Simulation summary

In the lab, NiWO4 (P2/c) shows an ordered moment of 2.25 μB (single crystal, for Ni, single-crystal neutron diffraction). monoclinic NiWO₄ was studied in revPBE, where its spin moment of Ni equals 1.53 μB.
Within DFT-PBE, full-Heusler Ni₂MnSn is found to have a spin moment of Ni of 0.25 μB and a spin moment of Mn of 3.55 μB.